First-principles data

rev-vdW-DF2 gives S2 Se6 Sn3 Ta1 in P3m1 an average volume per atom of 24.5 A^3/atom.

SevenNet-l3i5 (machine-learned potential) predicts that Bi1 Lu1 O2 in R3̄m (+1.5% uniaxial deformation along [0001]) has an average volume per atom of 17.6 A^3/atom.

PET-MAD-S 1.6 (machine-learned potential) predicts that La4Zn2Mg in R-3m has an average volume per atom of 28.6 A^3/atom.

HSE12s predicts that O5 Os4 in Cmcm has an average volume per atom of 11.9 A^3/atom.

DFT-PBEsol predicts that PtAu8 in I4/mmm has an average volume per atom of 16.8 A^3/atom.

DFT-r2SCAN gives Ag3 Ba2 Ga4 Pd1 in P4̄m2 an average volume per atom of 23.0 A^3/atom.

PET-OMat-S+D3(BJ) (machine-learned potential) predicts that C₁₄H₈O₂ in P2₁/c (pressure: 0.5 GPa) (remark: doubtful: it relaxed to a cell whose proportions differ from the given one's by over 8%) has an average volume per atom of 9.1 A^3/atom. When C14H8O2 (P21/c) at ambient pressure is measured, the volume is 9.96 Å³/atom (diffraction).

DFT-PBEsol gives Ag3 Cl6 Rb1 in Cmmm an average volume per atom of 25.5 A^3/atom.

DFT-PBEsol gives Cu2 Hg1 Se4 Sn1 in Pmm2 an average volume per atom of 24.3 A^3/atom. As measured, Cu2 Hg1 Se4 Sn1 (I-42m) has a volume of 24.25 Å³/atom (diffraction).

DFT-r2SCAN predicts that Al3 Ir1 Nb2 in P6₃/mmc has an average volume per atom of 15.4 A^3/atom.

r2SCAN+rVV10 predicts that TiCoAgAl in I-4m2 has an average volume per atom of 14.2 A^3/atom.

DFT-PBEsol predicts that Cs4 O4 Pt1 in C2/m ((001)-plane biaxial strain: +1.5%) has an average volume per atom of 24.0 A^3/atom.

vdW-DF2 gives C1 N2 Zn1 in R3̄m (+2% uniaxial deformation along [11̄00]) an average volume per atom of 11.8 A^3/atom. Experimentally, unstrained C1 N2 Zn1 (I-42d) has a volume of 13.16 Å³/atom (293 K, diffraction).

MACE-MPA-0 (machine-learned potential) predicts that Mo1 N6 W5 in P3m1 ((0001)-plane biaxial strain: +2%) has an average volume per atom of 12.0 A^3/atom.

DFT-PBEsol gives Pb2HfTiO6 in Fm-3m an average volume per atom of 13.0 A^3/atom.

DFT-PBEsol predicts that Mo1 P1 in P6₃/mmc has an average volume per atom of 14.1 A^3/atom. When Mo1 P1 (P-6m2) is measured, the volume is 14.35 Å³/atom (diffraction).

r2SCAN+D3(BJ) predicts that O2 S1 in Fm3̄m has an average volume per atom of 9.6 A^3/atom. In experiments on O2 S1 (Aea2), the volume is 18.45 Å³/atom (143 K, diffraction).

PBEsol+U gives MgMnF6 in Fm-3m (spins parallel) an average volume per atom of 13.6 A^3/atom.

DFT (LDA) predicts that rutile SnO₂ in P4₂/mnm has an average volume per atom of 12.2 A^3/atom. Experimentally, it has a volume of 11.92 Å³/atom (diffraction).

PET-OMat-S (machine-learned potential) gives Cd1 S1 Se3 Zn3 in Cm an average volume per atom of 24.2 A^3/atom.

PET-OMat-S+D3(BJ) (machine-learned potential) gives C₂H₆Hg in P2₁/c (pressure: 1.5 GPa) an average volume per atom of 9.5 A^3/atom.

DFT-PBEsol gives Cs1 K1 Se1 in P4/nmm an average volume per atom of 38.5 A^3/atom.

PET-OMAD-S (machine-learned potential) gives In2Al5P6As in R3m (+0.75% biaxial strain in the (11-20) plane) an average volume per atom of 22.4 A^3/atom.

EAM (force field) gives Cu1 Ta9 in Cmmm (pressure: 4.5 GPa) an average volume per atom of 17.1 A^3/atom.

MS1 gives In2B2PAsSb2 in Amm2 an average volume per atom of 22.3 A^3/atom.

rev-vdW-DF2 predicts that Ge1 Nb2 Se2 in R3̄m (-3.6% uniaxial deformation along [11̄00]) has an average volume per atom of 20.3 A^3/atom.

GFN1-xTB (tight binding) gives Ag1 Pt7 in Fm3̄m an average volume per atom of 17.3 A^3/atom.

DFT-r2SCAN predicts that Br1 Cl1 Cu2 I4 in Pm has an average volume per atom of 31.7 A^3/atom.

HSE06+D3 predicts that Br1 Cl3 W1 in C2/m (pressure: 1.5 GPa) has an average volume per atom of 23.6 A^3/atom.

WC gives alpha-cristobalite SiO₂ in P4₁2₁2 an average volume per atom of 15.0 A^3/atom. In the lab, it shows a volume of 14.11 Å³/atom (10 K, diffraction).

DFT-r2SCAN gives C2 Ge3 Pb1 in P3m1 ((112̄0)-plane biaxial strain: -1.5%) an average volume per atom of 17.5 A^3/atom.

rev-vdW-DF2 predicts that Ca1 Cu2 O4 Zn1 in Pmmm has an average volume per atom of 12.4 A^3/atom.